Simulation summary

compound	symmetry	system	functional	remark	result	experimental value
InBaBO3F2	P-62c	-	PBE+D3(BJ)	doubtful	lowest zone-center optical phonon frequency (negative if imaginary) 72.27 1/cm	-
fluorite-type PtAl2	Fm-3m	-	PBE	without LO-TO splitting	highest Γ-point phonon frequency 286 1/cm	-
NiPdCoMn	Pmm2	(001)-plane biaxial strain: -1%	LDA	-	V/N 11.4 A^3/atom	-
AlRuLa2O6	I4/m	-	PBEsol	-	net magnetization 0.10 μ_B/atom	-
WMoS3Se	P3m1	-	optB88-vdW	-	V/N 19.2 A^3/atom	-
carborundum	Pmm2	(010)-plane biaxial strain: +2.4%	PBE	doubtful	energy relative to the unstrained structure 14.03 meV atom⁻¹	-
Sb2Br2ClI3	-	sheet	PBE	doubtful	electron affinity 4.06 eV	-
ordered CdS0.5Se0.5	P4/mmm	uniaxial strain ε = -0.8% along [001]	MACE-MPA-0 (machine-learned potential)	-	energy relative to the unstrained structure 0.391 meV atom⁻¹; uniaxial stress (tension positive) -0.708 GPa	-
Pd4Fe	R-3m	-	PBE+rVV10L	-	net magnetization 0.82 μ_B/atom	-
mawbyite (H2PbFe2As2O10)	-	AFM, alternating (110) planes	PBE	-	crystallographic density Dx 5.133 g/cm³; mean nearest-neighbor separation 1.626 angstrom	H2PbFe2As2O10 (carminite, Cccm): density 5.46 g/cm³ (X-ray cell)
Te2V2O9	Fdd2	+2% biaxial strain in the (001) plane	PBE	-	V/N 14.5 A^3/atom	unstrained Te2V2O9 (Fdd2): volume 13.21 Å³/atom (diffraction)
Cd3SnS4	Cmmm	-	SCAN	-	DOS within ~0.2 eV of EF 0.114 states/eV per atom	-
ordered In0.2Ga0.8As	I-4	-	PBEsol	doubtful: the gap is so narrow that the bands may be inverted	directionally averaged hole effective mass (harmonic mean) 0.042 m₀	-
Hf2Li6Se7	C2/c	-	r2SCAN+rVV10	doubtful: it includes the strain energy of another functional's geometry	formation enthalpy -1.44 eV atom⁻¹	-
cadmium(II) chloride	Ibam	-	LDA	-	directionally averaged hole effective mass (harmonic mean) 1.095 m₀	-
ordered MgZr0.5Ti0.5O3	Fm-3m	-	AM05	-	calculated band gap Eg 1.24 eV	-
beta-AlGaO3	C2/m	-	PBE	-	a 12.28 angstrom; unit cell dimension b 3.026 angstrom; c lattice constant 5.765 angstrom; crystallographic density Dx 4.611 g/cm³; mean nearest-neighbor separation 1.820 angstrom; conventional-cell β 103.3 °	-
ordered Ta0.2Nb0.8N	C2/m	at 10 GPa	optB88-vdW	-	V/N 10.6 A^3/atom	-
MoTiNbN3	Amm2	(001)-plane biaxial strain: -1.6%	LAK	-	DOS within ~0.2 eV of EF 0.110 states/eV per atom	-
NbTi3N4	Pm-3m	-	vdW-DF-C09	-	bulk modulus K 308 GPa	-
Ni4CaO8	R-3m	-	PBEsol	-	maximum local spin moment 1.173 Bohr magnetons	-
ZrTiCrN3	Imm2	-	SevenNet-0 (machine-learned potential)	-	lowest zone-center optical phonon frequency (negative if imaginary) 140.3 1/cm	-
InGa2AlAs4	Cm	-	r2SCAN+rVV10	doubtful: it includes the strain energy of another functional's geometry	formation enthalpy -0.43 eV atom⁻¹	-
HfWN2	P-3m1	-	PET-OMat-S (machine-learned potential)	-	bulk modulus K 309 GPa	-
Pb4SSe3	Imma	-	r2SCAN	doubtful: the cells may differ in a second way, such as a distortion that only some of them made, so their differences needn't come from the stated change	total-energy difference E − E(ordered Pmm2) -0.656 meV atom⁻¹	-
V2Cs3F9	P63/mmc	-	PBE+U	-	net magnetization 0.29 μ_B/atom	-
rutile HfO2	P42/mnm	-	r2SCAN	-	formation enthalpy -3.76 eV atom⁻¹	HfO2 (phase not stated): formation enthalpy -266 kcal/mol (298 K)
TiSnBa2O6	P4/mmm	biaxially strained by -3% in the (001) plane, cell otherwise fixed	TPSS	doubtful	electron effective mass 0.64 m₀	-
WZrSe4	Pc	-	PBE	-	V/N 22.7 A^3/atom	-
In2GaP2As	Imm2	-	mBJ	-	calculated lowest direct bandgap 1.554 eV	-
ordered NaPbCl1.5I1.5	P-4m2	at 1 GPa	PBE	-	V/N 40.5 A^3/atom	-
ordered Mg0.5Zn0.5S0.5Se0.5	P4/mmm	-	PET-OMat-S (machine-learned potential)	-	V/N 18.8 A^3/atom	-